HSE06 run on tetragonal ordered Hg₀.₂₅Cd₀.₇₅Te (I4̄2m, #121) finished: calculated lowest direct bandgap = 1.15 eV, calculated band gap with SOC = 0.85 eV; vs experiment: Hg0.25Cd0.75Te (alloy, F-43m): optical gap 1.03 eV (film, electrodeposited, annealed at 300 C, optical absorption)
HSE06 run on monoclinic GeAs (C2/c, #15) finished: calculated lowest direct bandgap = 1.87 eV; vs experiment: GeAs (monoclinic layered, C2/m): band gap 0.8 eV (single crystal, 77 K, scanning tunnelling spectroscopy)
HSE06 run on rhombohedral YNaTe₂ (R3̄m, #166) finished: calculated lowest direct bandgap = 2.97 eV, calculated band gap with SOC = 1.52 eV
HSE06 run on rhombohedral NiMg₇Ca₂Te₉ (R3m, #160) finished: calculated lowest direct bandgap = 1.25 eV
r2SCANh run on monoclinic Cd₃Cs₂OS₃ (C2, #5) finished: calculated lowest direct bandgap = 2.84 eV, theoretical density = 4.68 g/cm3, energy relative to competing phases = 63 meV/atom
r2SCAN run on trigonal Sn₂ZrHf₂Rb₄O₁₂ (P3̄m1, #164) finished: calculated lowest direct bandgap = 3.00 eV
HSEsol run on orthorhombic Al₂MgP₂S (Pmn2₁, #31) finished: calculated lowest direct bandgap = 2.49 eV, theoretical density = 2.28 g/cm3, energy relative to competing phases = 55 meV/atom
r2SCAN+rVV10 run on BiScSnO6 (P42nm) finished: calculated lowest direct bandgap = 1.36 eV
HSE06 run on rhombohedral IrLu₁₅O₂₄ (R3̄, #148) finished: calculated lowest direct bandgap = 3.57 eV, calculated band gap with SOC = 3.18 eV
HSE06 run on pyrochlore Pt₂Bi₂O₇ finished: calculated lowest direct bandgap = 2.26 eV
HSE06 run on rhombohedral SnNaP (R3̄m, #166) finished: calculated lowest direct bandgap = 0.66 eV
HSE06 run on tetragonal InCuSiS₄ (I4̄, #82) finished: calculated lowest direct bandgap = 2.85 eV, calculated band gap with SOC = 2.82 eV